Simulation summary

| formula | space group | case | expt. | theory | volume [Å³ per atom] |
|---|---|---|---|---|---|
| Si4Ge3Sn | P3m1 | - | - | GGA-PBEsol | 23 |
| Mo₃InTe₃ | P6₃/m | -3% biaxial strain in the (0001) plane | - | r²SCAN | 25 |
| NaO (disodium peroxide) | Immm | -3.6% biaxial strain in the (010) plane | unstrained NaO (P-62m): volume 12.40 Å³/atom (diffraction) | GGA-PBE | 13 |
| ScY₃O₆ | P3̄m1 | - | - | MACE-MPA-0 (machine-learned potential) | 15 |
| Si₂GeO₆ | C222 | +3% biaxial strain in the (001) plane | - | rigid-ion Morse (force field) | 15 |
| Mg₆ZnO₇ | C2/m | +0.5% biaxial strain in the (100) plane | - | SevenNet-l3i5 (machine-learned potential) | 10 |
| TiRuAgAl | F-43m | - | - | GGA-PBE | 15 |
| δ-GaSe | P63mc | - | volume 24.41 Å³/atom (diffraction) | MACE-MPA-0+D3(BJ) (machine-learned potential) | 25 |
| LaCeO₃ | P3m1 | +2.4% biaxial strain in the (0001) plane | - | GGA-PBEsol | 16 |
| Sr₄ZrMn₃O₁₂ | Cmmm | - | - | PBE+U | 12 |
| body-centered tetragonal elemental tin | I4/mmm | -2.4% uniaxial strain along [100] | unstrained Sn (I4/mmm): volume 29.51 Å³/atom (diffraction) | GFN1-xTB (tight binding) | 20 |
| PtMg₂ | Fm3̄m | - | - | GGA-PBEsol | 20 |